Zr8C3N2 (C2/m, No. 12), neutral carbon interstitial, 26-atom host supercell, chemical potentials taken from the elemental phases | DFT (PBEsol) | defect formation enthalpy ΔHf: -1.98 eV
Ca5PdGa2 (Fmmm), In substituting for Ga, 1 in 8 | r2SCAN meta-GGA (remark: doubtful: it includes the strain energy of another functional's geometry) | ΔE_sub: 0.16 eV
MgZnSnO4 (Cm, No. 8), neutral missing tin atom (4-fold site), cell size N_atoms = 28 | r2SCAN meta-GGA | average nearest-neighbor outward relaxation at the defect site: 0.192 Å | maximum atomic displacement in the host lattice: 0.227 Å
CsRbHOCl (Cm, No. 8) | MACE-MPA-0 (machine-learned potential) (remark: doubtful) | volume per atom: 27.9 A^3/atom
L10 MnPd (P4/mmm), V substituting for Pd, 1 in 16 | DFT (PBEsol) (remark: doubtful: it relaxed to a cell whose proportions differ from the given one's by over 8%) | DOS within ~0.4 eV of EF: 0.713 states/eV per atom | spin polarisation in the vicinity of the Fermi level: 9.10 % | net magnetic moment of the simulation cell (spin only): 2.776 μ_B | largest on-site spin moment: 3.651 μ_B
LaNiSi2 (R-3m, No. 166), (11-20) face, 7.8 Å slab | HSE06 hybrid DFT | computed VBM–CBM gap: 0.00 eV
BaMg (P4/mmm, No. 123), (101) face, 12.1 Å slab | r2SCAN meta-GGA | DOS within ~0.2 eV of EF: 1.018 states/eV per atom
C14 Laves phase UNi2 | DFT (PBEsol) | cell length a: 4.840 Å | lattice parameter c: 8.129 Å; vs lab value: a = 4.966, c = 8.252 Å (diffraction)
Mg2Zn3S3Te2 (R3m, No. 160), (11-20) face, 8.2 Å slab | WC | electron affinity: 3.15 eV
Mg5In (Amm2, No. 38) | r2SCAN meta-GGA | DOS within ~0.4 eV of EF: 0.372 states/eV per atom
rock-salt tantalum monocarbide (Fm-3m, No. 225), rhodium at the tantalum position, substitution level 1/16 | r²SCAN+SOC | DOS within ~0.4 eV of EF: 0.341 states/eV per atom
MgSiPAs (Cc, No. 9), (010) face, 16.5 Å slab | HISS | computed VBM–CBM gap: 1.93 eV
Ti4Co7Ge6 (Im-3m, No. 229), gallium at the germanium position, substitution level 1/12 | SG4 | DOS within ~0.4 eV of EF: 0.719 states/eV per atom
Zr2Pt2SnSi (R3m) | r2SCAN meta-GGA | elastic constant C44: 64.40 GPa | VRH Poisson's ratio: 0.305 | speed of sound (longitudinal, polycrystalline): 5.017 km s⁻¹ | polycrystalline shear wave velocity: 2.659 km s⁻¹ | Debye temperature ΘD from the average sound velocity: 324.3 K
Sc2SiS, (11-20) slab, t_film ≈ 7 Å, surface ∥ parent {110}_cubic, outermost Sc → Y | HSE06 hybrid DFT | computed VBM–CBM gap: 0.00 eV
MoGaO4 (I41md) | PET-OMat-S (machine-learned potential) | elastic constant C44: 94.72 GPa | VRH Poisson's ratio: 0.300 | speed of sound (longitudinal, polycrystalline): 7.425 km s⁻¹ | polycrystalline shear wave velocity: 3.966 km s⁻¹ | Debye temperature ΘD from the average sound velocity: 593.4 K
Si2C3 (Cm, No. 8), neutral missing silicon atom (site 4 of 4), cell size N_atoms = 50 | rVV10 (remark: doubtful) | computed largest eigenvalue gap in the neighborhood of the Fermi level: 0.459 eV
rutile germanium oxide, (100) face, 6.6 Å slab | r2SCAN meta-GGA | surface energy: 1.22 J m-2
Ag8CuIn3 (P3m1, No. 156), neutral missing silver atom (site 6 of 8), cell size N_atoms = 48 | SG4 (remark: doubtful: the cells may differ in a second way, such as a distortion that only some of them made, so their differences needn't come from the stated change) | DOS within ~0.4 eV of EF: 0.307 states/eV per atom
barium zinc oxysulfide (Pca2_1, No. 29), (100) face, 12.5 Å slab | DFT (PBEsol) | ionization potential: 4.31 eV
Co5BSi2 (I4/mcm, No. 140), (101) face, 5.8 Å slab | r2SCAN meta-GGA | nearest-neighbor distance averaged over all atoms: 2.129 Å | slab thickness between the outermost nuclei: 4.778 Å | smallest interatomic separation: 1.936 Å
BSF (Amm2), Cl substituting for S, 1 in 8 | r²SCAN+D3(BJ) (remark: doubtful: the moment doesn't fit the electron count, so bands are partly filled on this k-mesh) | net magnetic moment of the simulation cell (spin only): 0.590 μ_B | largest on-site spin moment: 0.050 μ_B
TiCo2Sn (P4/mmm, No. 123), (110) face, 6.5 Å slab | DFT (PBEsol) | magnetic moment per atom: 0.04 Bohr magnetons per atom
Hf4ZnGa (P4/mcc), (101) surface, 8.1 Å film | TASK | DOS within ~0.2 eV of EF: 0.823 states/eV per atom
Ag6InSn (P-6m2, No. 187), neutral antisite tin on the silver sublattice (site 1 of 2), 24-atom host supercell, chemical potentials taken from the elemental phases | mBEEF (remark: doubtful: it includes the strain energy of another functional's geometry) | defect formation enthalpy ΔHf: 0.58 eV
SrCa2Ga2 (I4/mmm), Ta substituting for Sr, 1 in 5 | SOGGA (remark: doubtful: it includes the strain energy of another functional's geometry) | ΔE_sub: 3.40 eV
Al3Ga5P4As4 (P-1, No. 2) | PET-OMat-S (machine-learned potential) | volume per atom: 18.3 A^3/atom
lead(II) telluride (Cmcm, No. 63), chlorine at the tellurium position, substitution level 1/16 | r2SCAN meta-GGA (remark: doubtful: it includes the strain energy of another functional's geometry) | ΔE_sub: -0.39 eV
K2ScBiTe4 (P2/m, No. 10), tin at the bismuth position, substitution level 1/4 | r²SCAN+rVV10 | ΔE_sub: 0.42 eV
Hf2TiSnZn2N2 (Amm2, No. 38) | PET-OMAD-S (machine-learned potential) | incompressibility: 110 GPa
Sc2HfRu3 (P-3m1, No. 164), neutral missing ruthenium atom (next to 4 Hf and 4 Sc), 36-atom host supercell, chemical potentials taken from the elemental phases | HSE06 hybrid DFT (remark: doubtful: it includes the strain energy of another functional's geometry) | defect formation enthalpy ΔHf: 2.66 eV
PtCu6 (R-3m, No. 166), gold at the platinum position, substitution level 1/4 | r²SCAN+SOC | DOS within ~0.4 eV of EF: 0.297 states/eV per atom